Compound	Space group	Functional	Result	experimental value
hexagonal LaAu3(CN)6·3H2O	P63/mcm, no. 193	r2SCAN+rVV10	cell volume per atom 13.7 A^3/atom	volume = 14.42 Å³/atom (213 K, diffraction)
tetragonal Ba2Au3Al4Ge	P-4m2, no. 115	r²SCAN	electronic DOS at the Fermi energy 0.52 per eV per atom	-